Computed values

GGA-PBEsol run on CuSn₄ (space group Ccce) finished: atomic volume = 23.3 Å3/atom
rVV10 run on CO₂ (space group P4₂/mnm), at a pressure of 4 GPa finished: atomic volume = 11.4 Å3/atom; vs measured: CO2 (Pa-3) at ambient pressure: volume 14.82 Å³/atom (150 K, diffraction)
HSE06 hybrid DFT run on Au₂Ag₃ (space group I4/mmm), at a pressure of 3 GPa finished: atomic volume = 17.3 Å3/atom
r2SCAN+rVV10+SOC run on IrAgCuGa (space group F-43m) finished: atomic volume = 13.9 Å3/atom
MS-PBEl run on Ir2In3 (space group P-3m1) finished: atomic volume = 19.3 Å3/atom
r2SCAN+SOC run on GeSi₃ (space group P2/m) finished: atomic volume = 20.7 Å3/atom
PBEsol+D3(BJ)-ATM run on Rb₃YI₆ (space group R-3) (remark: doubtful: it relaxed to a cell whose proportions differ from the given one's by over 8%) finished: atomic volume = 45.2 Å3/atom
GGA-PBEsol run on WSi (space group P4/nmm) finished: atomic volume = 13.9 Å3/atom